Computed values

Compound	Space group	Case	Functional	Remark	Result	measured
NbTa₂P₃	P6̄	-	GGA-PBE	-	D(E) averaged from about 0.2 eV below to about 0.2 eV above EF 0.402 states/eV per atom	-
CdCuAl2	P-3m1	-	TPSS	-	D(E) averaged from about 0.2 eV below to about 0.2 eV above EF 0.333 states/eV per atom; mean carrier speed at the Fermi energy 10.19 10⁵ m/s	-
Al₃AuLa	I4mm	pressure: 6 GPa	BLYP	-	D(E) averaged from about 0.2 eV below to about 0.2 eV above EF 0.272 states/eV per atom	-
elemental bismuth-IV	-	[010]–[100] shear strain: +3.6%	GGA-PBE	doubtful: the k-mesh, or the interpolation on it, may be too coarse	D(E) averaged from about 0.2 eV below to about 0.2 eV above EF 0.552 states/eV per atom	-
Mn₂YBaO₅	P4/mmm	+2.4% uniaxial strain parallel to [001]	GGA-PBEsol	not the ground state	D(E) averaged from about 0.2 eV below to about 0.2 eV above EF 0.260 states/eV per atom; degree of spin polarisation around EF 23.97 %; maximum spin magnetic moment on a single atom 3.635 μB; energy relative to the unstrained structure 1.914 meV/atom; uniaxial stress (tension positive) 2.547 GPa	unstrained Mn2YBaO5 (P4/nmm): ordered moment = 2.91 μB (for Mn, powder neutron diffraction)
In₄Au	Ccce	-	LDA	-	D(E) averaged from about 0.2 eV below to about 0.2 eV above EF 0.397 states/eV per atom	-
Ti2CoCu	P4/mmm	+1% biaxial strain in the (100) plane	GGA-PBE	-	D(E) averaged from about 0.2 eV below to about 0.2 eV above EF 1.214 states/eV per atom; mean carrier speed at the Fermi energy 2.407 10⁵ m/s; degree of spin polarisation around EF 4.20 %; maximum spin magnetic moment on a single atom 0.543 μB	-
BaLaFe2O6	Fm-3m	no spin	GGA-PBEsol	-	D(E) averaged from about 0.2 eV below to about 0.2 eV above EF 1.549 states/eV per atom; E − EFM (reference started ferromagnetic) 849.0 meV per Fe atom	-
Zr4PtZn	C2/m	+1% biaxial strain in the (001) plane	PW91	-	D(E) averaged from about 0.2 eV below to about 0.2 eV above EF 0.732 states/eV per atom; energy relative to the unstrained structure 2.684 meV/atom; half-trace of the in-plane stress tensor (compression negative) 2.006 GPa	-
Sn₂Ni₃Au₂	C2/m	-0.75% uniaxial strain parallel to [001]	revPBE	-	D(E) averaged from about 0.2 eV below to about 0.2 eV above EF 0.696 states/eV per atom	-
GaAu₃Ag₃Sb	R3m	-	LDA	-	D(E) averaged from about 0.2 eV below to about 0.2 eV above EF 0.278 states/eV per atom	-
CoCdC₂S₆	R3̄	-	optB88-vdW	-	D(E) averaged from about 0.2 eV below to about 0.2 eV above EF 0.416 states/eV per atom; degree of spin polarisation around EF 86.91 %; maximum spin magnetic moment on a single atom 0.644 μB	-
GaNi₂Sb	Pmn2₁	-	LDA	-	D(E) averaged from about 0.2 eV below to about 0.2 eV above EF 0.318 states/eV per atom	-
In4AlPSb4	P4mm	at 8 GPa	GGA-PBEsol	doubtful	D(E) averaged from about 0.2 eV below to about 0.2 eV above EF 0.472 states/eV per atom	-
TiRh3	Pm-3m	-	GGA-PBEsol	-	D(E) averaged from about 0.2 eV below to about 0.2 eV above EF 0.870 states/eV per atom; mean carrier speed at the Fermi energy 4.204 10⁵ m/s; melting temperature Tm 2062 K	melting point = 2023 K (Cu3Au type, incongruent, peritectic)
SnNiCuAu	Pmn2₁	+1% uniaxial strain parallel to [001]	GGA-PBE	-	D(E) averaged from about 0.2 eV below to about 0.2 eV above EF 0.457 states/eV per atom; energy relative to the unstrained structure 0.301 meV/atom; uniaxial stress (tension positive) 0.549 GPa	-
PtTi₃Si₄	Pm	-	LDA	-	D(E) averaged from about 0.2 eV below to about 0.2 eV above EF 0.639 states/eV per atom	-
AlBNSb	R3m	-	revPBE+D3(BJ)	-	D(E) averaged from about 0.2 eV below to about 0.2 eV above EF 0.150 states/eV per atom	-
InGa3As2Sb2	Pm	+2.25% shear strain between [001] and [010]	revPBE	doubtful	D(E) averaged from about 0.2 eV below to about 0.2 eV above EF 0.060 states/eV per atom	-
Nb₄CN₃	P3̄m1	+1.5% uniaxial strain parallel to [0001]	GGA-PBEsol	-	D(E) averaged from about 0.2 eV below to about 0.2 eV above EF 0.349 states/eV per atom; energy relative to the unstrained structure 2.484 meV/atom; uniaxial stress (tension positive) 4.993 GPa	-
Fe₂Hf	Fd3̄m	ferromagnetic	r²SCAN	-	D(E) averaged from about 0.2 eV below to about 0.2 eV above EF 0.488 states/eV per atom; degree of spin polarisation around EF 2.51 %; maximum spin magnetic moment on a single atom 2.232 μB	-
Nb2SeTe3	-	sheet, +0.8% uniaxial strain along a shortest lattice vector	PW91	-	D(E) averaged from about 0.2 eV below to about 0.2 eV above EF 0.849 states/eV per atom	-
NbSiC₂	R3m	-	LDA	-	D(E) averaged from about 0.2 eV below to about 0.2 eV above EF 0.464 states/eV per atom; mean carrier speed at the Fermi energy 3.405 10⁵ m/s	-
SnTiSSe₃	-	sheet, uniaxial strain of +1% parallel to the shortest primitive vector	LDA	-	D(E) averaged from about 0.2 eV below to about 0.2 eV above EF 0.216 states/eV per atom; energy relative to the unstrained structure 0.742 meV/atom; uniaxial stress (tension positive) 0.609 N/m	-
AlAgSTe	R3m	-	GGA-PBEsol	-	D(E) averaged from about 0.2 eV below to about 0.2 eV above EF 0.224 states/eV per atom; mean carrier speed at the Fermi energy 5.497 10⁵ m/s	-
Mo₃LiO₄	Cmmm	pressure: 20 GPa	LAK	-	D(E) averaged from about 0.2 eV below to about 0.2 eV above EF 0.442 states/eV per atom	-
InHf₃N₄	Pm3̄m	-	GGA-PBEsol	-	D(E) averaged from about 0.2 eV below to about 0.2 eV above EF 0.276 states/eV per atom	-
Pt₂LaGeSi	Pmm2	-	GGA-PBEsol	-	D(E) averaged from about 0.2 eV below to about 0.2 eV above EF 0.532 states/eV per atom	-
SnPb	R3̄m	(101̄0)-plane biaxial strain: +3%	LDA	-	D(E) averaged from about 0.2 eV below to about 0.2 eV above EF 0.489 states/eV per atom; mean carrier speed at the Fermi energy 14.03 10⁵ m/s; half-trace of the in-plane stress tensor (compression negative) 0.013 GPa	-
Cu3ZnS4	P3m1	-	r²SCAN	-	D(E) averaged from about 0.2 eV below to about 0.2 eV above EF 0.645 states/eV per atom	-
HfTiN2	P-3m1	-	GGA-PBEsol	doubtful	D(E) averaged from about 0.2 eV below to about 0.2 eV above EF 0.331 states/eV per atom	-
Ni₂FeCr	P4mm	-	r²SCAN	-	D(E) averaged from about 0.2 eV below to about 0.2 eV above EF 0.790 states/eV per atom; mean carrier speed at the Fermi energy 3.191 10⁵ m/s; degree of spin polarisation around EF -9.07 %; maximum spin magnetic moment on a single atom 2.751 μB	-